DFT-PBEsol predicts that Ta₂LiAgS₆ (Cmmm) has an electronic DOS in a window of about ±0.2 eV centered on the Fermi energy of 0.210 states/eV per atom.

r2SCAN0 predicts that NaKI₂ (R3̄m) has a computed minimum vertical band gap of 5.928 eV.

DFT-PBEsol predicts that ZnCdMg₆O₈ (P4/mmm) (+1% uniaxial strain parallel to [001]) has a computed band gap Eg of 1.18 eV.

DFT-PBEsol gives cobalt monogermanide (P6₃/mmc) an atomic volume of 15.9 Å³/atom.

HSEsol gives MgZnO2 (P3m1) a computed minimum vertical band gap of 3.406 eV. In experiments on MgZnO2 (alloy, P63mc), the band gap is 4.5 eV (film).

DFT-PBEsol predicts that Zn₃MgO₄ (R3m) has a formation energy from the elements of -1.78 eV/atom.

DFT-PBEsol predicts that NbHfN₂ (P3m1) (constrained to the TaNbN₂ lattice) has an electronic DOS in a window of about ±0.2 eV centered on the Fermi energy of 0.688 states/eV per atom and a mean Fermi speed of 3.113 10⁵ m/s.

WC predicts that rock-salt niobium carbide has a computed band gap Eg of 0.00 eV. When it is measured, the band gap is 0 eV (a metal, no gap).

DFT-PBE predicts that Sn₃CuNi (P3m1) has a mass density of 7.648 g/cm3, an average nearest-neighbor distance ⟨dNN⟩ of 2.694 Å, a unit-cell edge length a of 4.343 Å, a c of 6.358 Å and a mean first-shell distance at the Sn site of 3.082 Å.

DFT-PBEsol predicts that hexagonal-diamond germanium has an elastic stiffness constant C44 of 38.01 GPa, a νH of 0.217, a Vickers hardness (empirical model) of 6.944 GPa, a vL (polycrystal) of 4.904 km s⁻¹, a S-wave velocity of the polycrystalline material of 2.947 km s⁻¹ and a Debye temperature from elastic constants of 342.4 K. Experiment gives Ge (Fd-3m) a Poisson's ratio of 0.28, a microindentation hardness of 7.644 GPa, a longitudinal speed of sound of 5.41 km/s and a transverse speed of sound of 3.18 km/s (298 K, quasi-isotropic). Experiment gives Ge (phase not stated) a Debye temperature of 374 K (listed as high-temperature value).

DFT-r2SCAN gives MoVN₂ (P6̄m2) (+1% (0001) biaxial strain) an electronic DOS in a window of about ±0.2 eV centered on the Fermi energy of 0.561 states/eV per atom, an E_strain of 3.796 meV/atom and a mean in-plane stress σ∥ (positive = tensile) of 6.542 GPa.

DFT (LDA) gives TaFeSe₄ (P6̄m2) (constrained to the FeTaS₄ lattice) a net magnetization of 0.23 μB per atom.

DFT-PBEsol predicts that γ-TiH (P42/mmc) (-2.4% biaxial strain in the (001) plane) (remark: doubtful) has an E_strain of 7.502 meV/atom.

DFT-PBEsol predicts that Mn₂PCl (Cm) (+1.2% (001) biaxial strain) has an electronic DOS in a window of about ±0.4 eV centered on the Fermi energy of 0.662 states/eV per atom, a maximum local spin moment of 3.245 μ_B, an E_strain of 1.860 meV/atom and a mean in-plane stress σ∥ (positive = tensile) of 1.594 GPa.

DFT-r2SCAN gives Co₆TiGe₃Si₃ (P3m1) (-3% (0001) biaxial strain) a net magnetization of 0.07 μB per atom.

DFT-PBE predicts that Ge₃Sn (P2/m) has an electronic DOS in a window of about ±0.2 eV centered on the Fermi energy of 0.088 states/eV per atom.

DFT-PBE predicts that orthorhombic perovskite potassium niobate (-1% uniaxial strain parallel to [100]) has an E_strain of 0.993 meV/atom and an axial stress under uniaxial loading (tensile positive) of -2.365 GPa.

PBE0 predicts that AlInN2 (P-4m2) has a computed minimum vertical band gap of 2.807 eV. In the lab, Al0.5In0.5N (alloy, wurtzite, P63mc) shows an optical gap of 2.56 eV (film, sputtered on sapphire, degenerate n-type 10^20-10^21 cm-3, Burstein-Moss shifted).

GFN1-xTB (tight binding) predicts that SiGe2C (P-4m2) (+1% uniaxial strain along [100]) has a wavenumber of the lowest-lying optical phonon at the Brillouin zone centre (negative if imaginary) of 84.56 1/cm.

rev-vdW-DF2 gives demicheleite-(I) (BiSI) (Pnma) an atomic volume of 30.7 Å³/atom. In experiments on it, the volume is 29.62 Å³/atom (diffraction).

rev-vdW-DF2 gives Ga₄B₂N₃P₃ (P3m1) (pressurized to 6 GPa) a volume change of -6.643 %.

DFT-PBEsol predicts that cubic perovskite barium zirconate (-1.5% (001) biaxial strain) has an E_strain of 8.007 meV/atom and a mean in-plane stress σ∥ (positive = tensile) of -5.855 GPa.

r2SCAN+D3(BJ) gives MgSn₅O₆ (P4mm) (pressurized to 8 GPa) a unit-cell edge length a of 3.746 Å, a c of 12.60 Å, a mass density of 6.704 g/cm3, an average nearest-neighbor distance ⟨dNN⟩ of 2.122 Å, a distance from magnesium to the closest atom in its first coordination shell of 1.932 Å and a distance from magnesium to the furthest atom in its first coordination sphere of 1.932 Å.

DFT-PBE predicts that quartz-type aluminum arsenate (constrained to the AlPO₄ lattice) has a computed band gap Eg of 3.91 eV.

DFT-r2SCAN gives PrKH₂ (P3̄m1) an electronic DOS in a window of about ±0.2 eV centered on the Fermi energy of 1.119 states/eV per atom, a mean Fermi speed of 1.514 10⁵ m/s, a spin polarisation in the vicinity of the Fermi level of 69.04 % and a maximum local spin moment of 2.488 μ_B.

DFT-PBEsol predicts that Ge₂SnSiO₈ (Pm) has an atomic volume of 9.7 Å³/atom.

GW (G₀W₀@PBE) predicts that CaF2 (Fm-3m) has a computed band gap Eg of 10.33 eV. Experimentally, it has a band gap of 11.8 eV.

DFT (LDA) predicts that SnGe₃SSe₃ (Pm) has a harmonic mean of the directional hole effective masses of 0.311 m_0.

DFT (LDA) predicts that rock-salt tantalum carbide has an electronic DOS in a window of about ±0.2 eV centered on the Fermi energy of 0.317 states/eV per atom and a mean Fermi speed of 9.475 10⁵ m/s.

PBE+D3(BJ) predicts that WPBr (P6̄m2) has an electronic DOS in a window of about ±0.2 eV centered on the Fermi energy of 0.829 states/eV per atom.

DFT-PBEsol predicts that Cu₈HfSrGe₂ (Cmmm) has an electronic DOS in a window of about ±0.4 eV centered on the Fermi energy of 0.415 states/eV per atom.

PET-OMat-S (machine-learned potential) gives TiCrCN (R3m) a formation energy from the elements of -0.75 eV/atom.